Computed values

At the PET-OMAD-S+D3(BJ) (machine-learned potential) level, an ultrathin sheet of rhombohedral arsenic selenide (No. 166) (thickness 1 layer) shows a cleavage energy of 0.70 J/m².
At the HSE06@PBE level, γ-Si3N4 (Fd-3m) shows a calculated band gap of 4.67 eV. As measured, it has a band gap of 4.8 eV (cubic spinel, powder, soft X-ray absorption and emission spectroscopy).
At the r²SCAN level, a neutral Hf vacancy in HfZrSe3Te (P3m1) (24-atom cell, from the pure elements) (remark: doubtful: it includes the strain energy of another functional's geometry) shows a formation energy of 5.07 eV.
According to HSE06@PBE, an ultrathin sheet of orthorhombic W₂S₃Te (No. 31) (2L) (remark: doubtful) has an electron affinity of 4.74 eV.
According to PBEsol, monoclinic Zr₆P₂O (No. 12) has a lattice constant a of 10.66 Å, a lattice constant b of 3.507 Å and a lattice constant c of 8.303 Å.
According to PET-MAD-S 1.6 (machine-learned potential), monoclinic In₄Al₂As₃Sb₃ (No. 8) has a bulk modulus of 51 GPa.
According to PET-OMat-S+D3(BJ) (machine-learned potential), trigonal Ga₂TeSe (No. 156) has a shear modulus (Hill average) of 17.36 GPa, a Young's modulus (Hill average) of 43.34 GPa, an elastic constant C11 of 77.90 GPa, an elastic constant C12 of 22.53 GPa, an elastic constant C13 of 11.55 GPa and an elastic constant C33 of 34.67 GPa.
According to PBEsol, the (1 0 0) tetragonal Co₂NiSi₆ surface (No. 139) (slab thickness = 3.8 Å) (remark: doubtful: the cell's symmetry or starting geometry may have kept it from a lower structure) has a mean distance to the nearest neighbour of 2.274 Å, a distance between the film's outermost nuclei of 2.036 Å and a shortest distance between two atoms of 2.256 Å.